{"formula": "V2C (vanadium hemicarbide)", "sg": "P-3m1, No. 164", "xc": "r2SCAN", "net magnetic moment μ [μ_B/atom]": 0.00}
{"formula": "TlLuW2O8", "sg": "C2/c", "xc": "r2SCAN", "electron polaron level depth (E_CBM − ε_pol) [eV]": 1.15, "stabilization energy due to electron self-trapping [eV]": 0.45, "depth of the self-trapped electron level on W [eV]": 1.15}
{"formula": "K8Sr8PbSn7HCl38F", "sg": "P1", "xc": "HSE06", "theoretical fundamental gap including spin–orbit effects [eV]": 3.58}
{"formula": "Ba7KSb3Te3", "sg": "R3, No. 146", "xc": "HSE06", "theoretical min. direct gap [eV]": 1.75, "theoretical fundamental gap including spin–orbit effects [eV]": 1.58}
{"formula": "Al15Ti8IrO40", "sg": "P1", "case": "(1-20) surface", "xc": "r2SCAN", "surface energy σ [J/m²]": 1.27}
{"formula": "CoVO4", "sg": "C2/m", "xc": "r2SCAN+U", "incompressibility [GPa]": 182}
{"formula": "Nb5Bi2Na7O21", "sg": "R3, No. 146", "xc": "r2SCAN", "shear modulus μ [GPa]": 39, "tensile modulus [GPa]": 100}
{"formula": "VCaRbO4", "sg": "P2_1/m, No. 11", "xc": "r2SCAN", "volume per atom [Å³/atom]": 17.5}
{"formula": "IrCa", "sg": "I4_1/amd, No. 141", "xc": "r2SCAN", "E_f [eV per atom]": -0.39}
{"formula": "Zr6Bi6LiS19Cl5", "sg": "Pmn2_1, No. 31", "case": "ISPIN = 1", "xc": "r2SCAN+rVV10", "E_f [eV per atom]": -1.26}
{"formula": "ZnRbHTe", "sg": "P2_1/m, No. 11", "xc": "r2SCAN+rVV10", "net magnetic moment μ [μ_B/atom]": 0.00}
{"formula": "SnAg2Ba8Te5", "sg": "I4/mmm, No. 139", "xc": "r2SCAN+rVV10", "net magnetic moment μ [μ_B/atom]": 0.00}
{"formula": "CuFeS2", "sg": "I-42d", "xc": "HSE06", "theoretical min. direct gap [eV]": 1.71, "measured": "CuFeS2 (I-42d): smallest direct gap 0.76 eV (film, spectroscopic ellipsometry)"}
{"formula": "SrPrAlO4", "sg": "I4mm", "xc": "HSE06", "remark": "4f levels left out", "theoretical energy gap [eV]": 4.63}
{"formula": "Mg2HgS3", "sg": "Cmc21", "xc": "r2SCAN+rVV10", "E_f [eV per atom]": -1.16}
{"formula": "Sb9Te(0001)", "sg": "R-3m, No. 166", "xc": "r2SCAN+D4", "surface energy σ [J/m²]": 0.20}